Computed values

We ran revPBE on the Ti-Mo-Ni compound Ti2Mo3Ni (#156) (at 10 GPa) and found that its DOS within ~0.2 eV of E_F is 1.096 states/eV per atom. We ran HSE06@PBE on CdZn3Se2Te2 (#6) (at 1.5 GPa) and found that its calculated lowest direct bandgap is 1.509 eV. When Ru8SiGe3 (#187) is calculated with DFT-PBE, the density is 10.36 g/cc, the mean nearest-neighbour distance is 2.521 Å, the cell parameter a is 4.282 Å, the c is 10.64 Å and the mean distance between the Ru site and its first-shell neighbors is 2.745 Å. In experiments on SiSe2 (Ibam), the volume is 28.28 Å³/atom (diffraction). We ran r²SCAN+D3(BJ) on SiSe2 (#205) and found that its mean atomic volume is 19.1 Å^3/atom. When Rb2SnBrClI4 (I4mm) is calculated with PET-MAD-S 1.6 (machine-learned potential), the mean atomic volume is 39.6 Å^3/atom. When barium lead zirconium oxide (BaPbZr2O6) (#123) is calculated with RPBE, the calculated E_gap is 3.43 eV. We ran DFT-PBEsol on rock salt SnSe (+2% biaxial strain in (001), no Poisson relaxation) and found that its energy difference ΔE with respect to the unstrained lattice is 8.806 meV/atom and its mean in-plane stress σ_∥ (positive = tensile) is 2.783 GPa. We ran SevenNet-l3i5+D3(BJ) (machine-learned potential) on BaZrGe2O7 (#74) and found that its mean atomic volume is 12.0 Å^3/atom.